{"compound": "Bi2O2(SeO4)", "space_group": "Ccce", "method": "HSE06 hybrid DFT", "computed band gap [eV]": 3.53}
{"compound": "ordered In0.5Al0.5N", "space_group": "Pmc21", "method": "r2SCAN meta-GGA", "bulk over shear modulus": 2.02, "longitudinal sound speed [km/s]": 7.20, "transverse sound speed [km/s]": 3.93, "mean sound speed [km/s]": 4.39, "Debye temperature [K]": 559, "minimum lattice thermal conductivity [W/(m K)]": 1.5}
{"compound": "CaLa4Mg5", "space_group": "P4/mmm", "method": "r2SCAN meta-GGA", "log moment slope with log volume": 9.23, "hydrostatic bulk modulus [GPa]": 31.2}
{"compound": "ErCu2PuO2S2", "space_group": "P4mm", "method": "r2SCAN meta-GGA", "nearest neighbours (Er–O) [Å]": 2.20, "nearest neighbours (Pu–O) [Å]": 2.31, "nearest neighbours (Cu–S) [Å]": 2.39}
{"compound": "Ba2Cu2Te4O11Br2", "space_group": "P-1", "method": "r²SCAN+U", "sizes of spin moments (with spin-orbit coupling, Cu) [μB]": 0.70}
{"compound": "NiAsSe", "space_group": "Pca21", "method": "r2SCAN meta-GGA", "reflectance (450 nm) [%]": 53, "reflectance (550 nm) [%]": 49, "reflectance (633 nm) [%]": 50, "reflectance (650 nm) [%]": 50}
{"compound": "Cs2Sr2NpS6", "space_group": "C2/m", "method": "r²SCAN+rVV10", "mean Bader basin volume (Cs) [Å³]": 38.4, "mean Bader basin volume (Sr) [Å³]": 19.1, "mean Bader basin volume (Np) [Å³]": 17.3, "mean Bader basin volume (S) [Å³]": 35.0}
{"compound": "Ce3CuGeS7", "space_group": "P63", "method": "r²SCAN shifted to the HSE06 gap", "refractive index at 589 nm (across c)": 2.52, "refractive index at 589 nm (along c)": 2.46}
{"compound": "NiMn2O4", "space_group": "Fdd2", "method": "r²SCAN+U", "volume [Å³ per atom]": 10.8, "experimental value": "NiMn2O4 (Fd-3m): volume = 10.77 Å³/atom (diffraction)"}
{"compound": "SrPuBr4", "space_group": "R-3m", "method": "HSE06 hybrid DFT", "computed band gap [eV]": 1.50}
{"compound": "Hf2NbFe", "space_group": "P4/mmm", "method": "r2SCAN meta-GGA", "site moments (Hf) [μB]": -0.15, "site moments (Nb) [μB]": -0.07, "site moments (Fe) [μB]": 1.28}
{"compound": "Mg5Pd", "space_group": "Cmmm", "method": "r2SCAN meta-GGA", "nearest neighbours (Mg–Mg) [Å]": 2.86, "nearest neighbours (Mg–Pd) [Å]": 2.86}